According to PET-OMAD-S (machine-learned potential), Ti$_6$As [P$\bar{3}$1m] has a compression modulus of 101 GPa.

At the RS-DDH level, Cs$_3$TlF$_4$ [R3m] (+1% equibiaxial strain in (0001)) shows a calculated lowest direct bandgap of 7.547 eV.

According to GGA-PBEsol, Cr3Si-type Mo$_3$Sn (-2% equibiaxial strain in (001)) has a volume of 16 Å3/atom.

At the r²SCAN+rVV10 level, Na$_2$PbGeTe$_4$ [I$\bar{4}$2m] shows a hole effective mass m$_h$* harmonically averaged over directions of 0.419 m_0.

At the r²SCAN level, SrPbSO$_6$ [P312] shows a static relative permittivity of 15.

According to SevenNet-0 (machine-learned potential), MgCdMn$_4$Te$_6$ [P3m1] (remark: not the ground state) has a ΔH$_f$ of -0.3 eV atom⁻¹.

At the GGA-PBEsol level, Sn$_5$Si$_2$C [Cmm2] shows a lowest Γ-point phonon frequency excluding acoustic modes (imaginary reported as negative) of -67.10 1/cm.

At the GGA-PBEsol level, Li$_2$TiTeO$_6$ [Fm$\bar{3}$m] (remark: doubtful) shows a hole effective mass m$_h$* harmonically averaged over directions of 1.361 m_0.

Measurements on unstrained BiVO4 (Pbcn) find a volume of 13.46 Å³/atom (diffraction). According to r²SCAN, tetragonal scheelite bismuth vanadate [I4$_1$/a] (-2% equibiaxial strain in (001)) has a volume of 12 Å3/atom.

At the LDA (VWN) level, Hf$_3$Mo [Immm] shows an average DOS within approximately ±0.2 eV of the Fermi level of 0.942 states/eV per atom and an average band velocity magnitude at E$_F$ of 3.648 10⁵ m/s.

According to GGA-PBEsol, Sr$_2$Sb$_2$O$_5$ [C2/m] has a θ$_D$ from the mean sound velocity of 244.5 K.

According to GGA-PBEsol, Ga$_2$AlBN$_4$ [P$\bar{4}$2m] (+0.75% shear, axes [100] and [001]) has an energy difference ΔE with respect to the unstrained lattice of 0.314 meV atom⁻¹ and a tangential stress of 1.401 GPa.

At the SevenNet-l3i5 (machine-learned potential) level, HfPdNiAl [F-43m] shows a volume of 15 Å3/atom.

According to r²SCAN, RaBaSe$_2$ [R$\bar{3}$m] (at the lattice parameters of RaSrSe$_2$) has a calculated lowest direct bandgap of 2.453 eV.

At the MACE-MPA-0 (machine-learned potential) level, epsilon-Cu3Sn [Pmmn] (remark: without LO-TO splitting) shows a highest Γ-point phonon frequency of 195 1/cm.

According to r²SCAN, K$_2$RbBiF$_6$ [R3] (+3% equibiaxial strain in (11$\bar{2}$0)) has an energy difference ΔE with respect to the unstrained lattice of 3.301 meV atom⁻¹ and a mean biaxial stress (tension positive) of 0.829 GPa.

At the r²SCAN+D3(BJ) level, ScPd$_2$ZnGa$_2$ [P$\bar{3}$m1] shows a volume of 16 Å3/atom.

According to rev-vdW-DF2, MgZr2Al [I4/mmm] has a volume of 20 Å3/atom.

At the GGA-PBEsol level, BaSr$_2$H$_3$O$_3$Br$_3$ [R3] shows an electron effective mass m* of 0.33 m_0.

According to mBEEF, TaNbGe [Fmmm] has an average DOS within approximately ±0.2 eV of the Fermi level of 0.581 states/eV per atom.

Experimentally, Ca (Fm-3m) has a resistivity of 3.36 μΩ cm (electrical conductivity). At the r²SCAN level, alpha-calcium shows an intrinsic resistivity at 300 K of 6 μΩ-cm.

According to r²SCAN, Ga4Si [I4/m] has an average DOS within approximately ±0.2 eV of the Fermi level of 0.376 states/eV per atom, a direction-averaged Drude plasma frequency of 12.42 eV, an in-plane Drude plasma frequency of 12.80 eV, a free-carrier plasma energy in the c direction of 11.61 eV, a ρ$_{0λ}$ averaged over transport directions of 5.456 10⁻¹⁶ Ω m² and an ab-plane ρ × λ of 5.168 10⁻¹⁶ Ω m².

At the HSE06 level, Nb$_3$W$_5$ [C2] shows a calculated band gap of 0.0 eV.

At the GGA-PBEsol level, TiAgZnSn [P4mm] shows a lowest Γ-point phonon frequency excluding acoustic modes (imaginary reported as negative) of 57.75 1/cm.

According to LDA, Hf$_3$NbCN$_3$ [Pm$\bar{3}$m] has a calculated band gap of 0.0 eV.

According to GGA-PBEsol, TaNb$_3$RuN$_5$ [P3m1] has a lowest Γ-point phonon frequency excluding acoustic modes (imaginary reported as negative) of -180.9 1/cm.

At the GGA-PBEsol level, Hf$_2$Mn$_3$Fe [R$\bar{3}$m] ([0001] axis strained uniaxially by -1%) shows a volume of 14 Å3/atom.

According to LDA, Cu$_2$Co [P$\bar{3}$m1] has a magnetic moment per atom of 0.4 μB per atom.

At the r²SCAN+D3(BJ) level, silicon tetrachloride [I$\bar{4}$2m] shows a calculated band gap of 6.3 eV.

At the r²SCAN+D3(BJ) level, InGaSSe [R3m] shows a calculated band gap of 1.1 eV.

At the GGA-PBEsol level, Au$_3$Ag$_2$Sn [R32] shows a volume of 18 Å3/atom.

According to r²SCAN+D3(BJ), Sb$_4$Se$_3$ [Pnma] has a lowest Γ-point phonon frequency excluding acoustic modes (imaginary reported as negative) of 14.35 1/cm.